First-principles data

* ordered W0.5Mo0.5S2, sheet: PET-OMat-S (machine-learned potential) (remark: without LO-TO splitting) highest optical phonon frequency at Γ 448 1/cm
* orthorhombic IrNiSi2 (Pmn2_1, No. 31): PET-OMat-S (machine-learned potential) (remark: without LO-TO splitting) highest optical phonon frequency at Γ 456 1/cm
* orthorhombic ordered CdS0.6Se0.2Te0.2 (Imm2, No. 44): PET-OMat-S+D3(BJ) (machine-learned potential) (remark: without LO-TO splitting) highest optical phonon frequency at Γ 270 1/cm
* Na3P (Fm-3m), on the lattice of Na3As: PBEsol (remark: without LO-TO splitting) highest optical phonon frequency at Γ 183 1/cm
* GaLuO3 (R3c): PBEsol (remark: without LO-TO splitting) highest optical phonon frequency at Γ 644 1/cm
* Heusler LuCu2In (Fm-3m): PET-OMAD-S (machine-learned potential) (remark: without LO-TO splitting) highest optical phonon frequency at Γ 153 1/cm
* cubic Cu2O (Pn-3m, No. 224), +1.5% strain applied along the [001] axis: rigid-ion Morse (force field) (remark: without LO-TO splitting) highest optical phonon frequency at Γ 716 1/cm; vs observed: unstrained Cu2O (cuprite, Pn-3m): highest zone-centre phonon = 605 cm⁻¹ (single crystal, infrared reflectance with Kramers-Kronig transformation)
* rhombohedral ordered Mg0.5Cd0.5S (R3m, No. 160), biaxially strained by +1% in the (0001) plane: PET-OMat-S (machine-learned potential) (remark: without LO-TO splitting) highest optical phonon frequency at Γ 319 1/cm
* cubic GaN, at 3 GPa: GFN1-xTB (tight binding) (remark: without LO-TO splitting) highest optical phonon frequency at Γ 428 1/cm; vs observed: GaN (F-43m) at ambient pressure: highest zone-centre phonon = 552 cm⁻¹
* cubic HfO6PbSrTi (F-43m, No. 216), at the lattice parameters of BaSrHfTiO6: PBE (remark: without LO-TO splitting) highest optical phonon frequency at Γ 786 1/cm
* zinc-blende GaP: PBEsol (remark: without LO-TO splitting) highest optical phonon frequency at Γ 355 1/cm; vs observed: highest zone-centre phonon = 366 cm⁻¹ (300 K, infrared reflectivity)
* trigonal ordered Sn0.25Si0.75C (P3m1, No. 156), biaxially strained by +1.5% in the (0001) plane: PBE (remark: without LO-TO splitting) highest optical phonon frequency at Γ 863 1/cm
* elpasolite Cl6Cs2LiY, +1% strain applied along the [110] axis: PBEsol (remark: without LO-TO splitting) highest optical phonon frequency at Γ 280 1/cm
* ordered Mg0.5Cd0.5Br2, sheet: PET-OMAD-S (machine-learned potential) (remark: without LO-TO splitting) highest optical phonon frequency at Γ 274 1/cm
* RbNbN2 (R-3m): PBE (remark: without LO-TO splitting) highest optical phonon frequency at Γ 617 1/cm
* rhombohedral CSi3 (R3m, No. 160): PET-OMAD-S (machine-learned potential) (remark: without LO-TO splitting) highest optical phonon frequency at Γ 721 1/cm